DFT results

| compound | space group | case | functional | remark | result | measured |
|---|---|---|---|---|---|---|
| C15 ZrCr₂ | - | - | DFT-PBEsol | - | mass per unit volume 7.399 g/cc; mean NN distance 2.636 Å; a 7.051 Å; mean bond length between the Zr site and its 16 nearest neighbours 2.956 Å | a = 7.193 Å (MgCu2 type); ZrCr2 (phase not stated): density = 6.8 g/cm³ |
| Ga2Se2S | Cm | - | DFT-PBEsol | doubtful | static dielectric constant ε0 9.9 | - |
| ScLaNa₂SeS₃ | Pm, no. 6 | at the lattice parameters of Na₂YScSeS₃ | WC | - | calculated electronic band gap 1.59 eV | - |
| NiFeSb | P-62m, no. 189 | - | r²SCAN+rVV10 | not the ground state | electronic DOS in a window of about ±0.4 eV centered on the Fermi energy 0.609 states/eV per atom; spin polarisation in the vicinity of the Fermi level -31.56 %; maximum atom-resolved spin moment 2.907 μ_B | - |
| CuLaTe₂ | Pmma, no. 51 | - | MACE-MPA-0 (machine-learned potential) | - | volume per atom 33.4 A^3/atom | - |
| HfO₂ | P4₂/nmc, no. 137 | ε_biax = -2.4% in the (001) plane | DFT-PBEsol | - | minimum optical phonon frequency ω_min at the Γ point (imaginary modes negative) 115.4 cm^-1; lattice thermal conductivity at room temperature, averaged over x, y and z 7.718 W m-1 K-1; in-plane (⊥ c) lattice thermal conductivity at room temperature 8.722 W m-1 K-1; c-axis lattice thermal conductivity at room temperature 5.711 W m-1 K-1; Tr(κL)/3 at room temperature with zero isotopic mass variance 7.731 W m-1 K-1 | unstrained HfO2 (monoclinic, P21/c): thermal conductivity = 1.14 W/(m K); unstrained HfO2 (phase not stated): thermal conductivity = 1.73 W/(m K) (ceramic, density 9.0 g/cm3), thermal conductivity = 1.73 W/(m K) (ceramic) |
| ordered Sn₀.₂₅Ge₀.₇₅Te | P3m1, no. 156 | - | r²SCAN+rVV10 | - | electronic DOS in a window of about ±0.2 eV centered on the Fermi energy 0.096 states/eV per atom | - |
| NiCu₃ | Fm-3m, no. 225 | at the lattice parameters of Cu₃Al | DFT (LDA) | - | electronic DOS in a window of about ±0.2 eV centered on the Fermi energy 0.428 states/eV per atom; Fermi velocity averaged over the Fermi surface 5.711 10⁵ m/s; maximum atom-resolved spin moment 0.000 μ_B | - |
| ZrBaS₃ | Cmmm, no. 65 | - | MACE-MPA-0 (machine-learned potential) | without LO-TO splitting | highest Γ-point phonon frequency 347 cm^-1 | - |
| ordered CsK₀.₅Rb₀.₅AuP | Pm, no. 6 | - | DFT-HSE06 | - | electron effective mass 0.48 mₑ | - |
| Sn₅Ag | Cmmm, no. 65 | - | PET-OMat-S (machine-learned potential) | without LO-TO splitting | highest Γ-point phonon frequency 104 cm^-1 | - |
| Al3As2N | Cmc21 | - | DFT-PBEsol | - | directional harmonic mean hole mass ⟨1/mh*⟩⁻¹ 0.493 mₑ; G_VRH 50.45 GPa; Young's modulus E in the Hill approximation 129.9 GPa; Γ-point frequency of the computational cell's topmost phonon branch 619.1 cm^-1; energy relative to the composition-weighted average of AlN and AlAs in their P63mc forms 120.5 meV/atom; isotropic Poisson ratio (VRH) 0.287 | - |
| AuPtMg₂Sb₂ | P-4m2, no. 115 | - | DFT-r2SCAN | - | compression modulus 92 GPa | - |
| Ti2CGe MAX phase | P63/mmc | +0.5% biaxial strain in the (10-10) plane | HSE03 | - | calculated electronic band gap 0.00 eV | unstrained Ti2CGe (P63/mmc): band gap = 0 eV (a metal, no gap) |
| CuTa₂ | I4/mmm, no. 139 | - | DFT-PBEsol | - | volume per atom 15.7 A^3/atom | - |
| Ca2Ti2SnSiO10 | C2 | - | DFT-r2SCAN | - | calculated electronic band gap 3.12 eV | - |
| Na₃HF₂ | Immm, no. 71 | +1.6% [001] uniaxial strain | DFT-r2SCAN | - | a 3.276 Å; lattice constant b 4.631 Å; cell parameter along the c axis 10.03 Å; mass per unit volume 2.357 g/cc; mean NN distance 2.310 Å; shortest H–neighbor distance in the first coordination shell 2.315 Å | - |
| AlLi₂O₂F | P-3m1, no. 164 | - | HSE06+BSE | - | binding energy of the lowest zero-momentum exciton 0.928 eV; energy of the first bright exciton 7.857 eV; 589 nm refractive index with excitonic contributions included 1.697 | - |
| ordered Zr₀.₅Ti₀.₅GeO₄ | I-4, no. 82 | - | DFT-PBEsol | - | Γ-point frequency of the computational cell's topmost phonon branch 773.2 cm^-1; energy relative to the composition-weighted average of ZrGeO₄ and TiGeO₄ in their I41/a forms 16.47 meV/atom | - |
| BAl5N4P2 | P3m1 | - | PET-MAD-S 1.6 (machine-learned potential) | - | compression modulus 156 GPa | - |
| CdLiP | R-3m, no. 166 | - | DFT-PBEsol | doubtful: two programs disagree under PBEsol | directional harmonic mean hole mass ⟨1/mh*⟩⁻¹ 0.298 mₑ | - |
| SrSbAsO6 | P312 | - | HISS | - | calculated min. direct gap 6.189 eV | - |
| Cu₂SrO₂ | I4₁/amd, no. 141 | +2% [001] uniaxial strain | DFT-r2SCAN | - | a 5.408 Å; cell parameter along the c axis 9.991 Å; mass per unit volume 5.608 g/cc; mean NN distance 1.972 Å; shortest Sr–neighbor distance in the first coordination shell 2.498 Å; d_max from Sr to its first coordination shell 2.704 Å | unstrained Cu2SrO2 (I41/amd): a = 5.48, c = 9.82 Å, density = 5.54 g/cm³ (single crystal, X-ray density, X-ray diffraction) |
| ordered Mg₀.₂Hg₀.₈S₀.₈Se₀.₂ | R3m, no. 160 | ε_biax = +0.8% in the (0001) plane | CHGNet 0.3.0 (machine-learned potential) | without LO-TO splitting | highest Γ-point phonon frequency 301 cm^-1 | - |
| Cu₂GeS₄ | I-42m, no. 121 | - | vdW-DF-cx | doubtful: it includes the strain energy of another functional's geometry | ΔEf -0.31 eV/atom | - |
| Si₃C | P-3m1, no. 164 | +1% [11-20] uniaxial strain | GFN1-xTB (tight binding) | - | volume per atom 16.4 A^3/atom | - |
| Al₃N₂P | Imm2, no. 44 | ε_biax = +0.8% in the (001) plane | DFT-PBEsol | - | volume per atom 13.2 A^3/atom | - |
| h-BN | P6₃/mmc, no. 194 | - | DFT (LDA) | - | volume per atom 8.6 A^3/atom | volume = 9.04 Å³/atom (diffraction) |
| Pb₃SnMo₄O₁₆ | R3, no. 146 | - | DFT-PBEsol | - | average high-frequency dielectric constant 4.561; long-wavelength index of refraction (isotropic average) 2.135; birefringence n∥ − n⊥ relative to the optic axis -0.027 | - |
| Mg3ZnSe4 | R-3m | - | TASK | - | electron effective mass 0.34 mₑ | - |
| CuNiIr | P3m1, no. 156 | at the lattice parameters of CoNiCu | DFT-r2SCAN | - | minimum optical phonon frequency ω_min at the Γ point (imaginary modes negative) 113.7 cm^-1 | - |
| ordered Y₂Hf₀.₅Zr₀.₅Zn₃ | C2/m, no. 12 | - | vdW-DF-cx | - | ΔEf -0.23 eV/atom | - |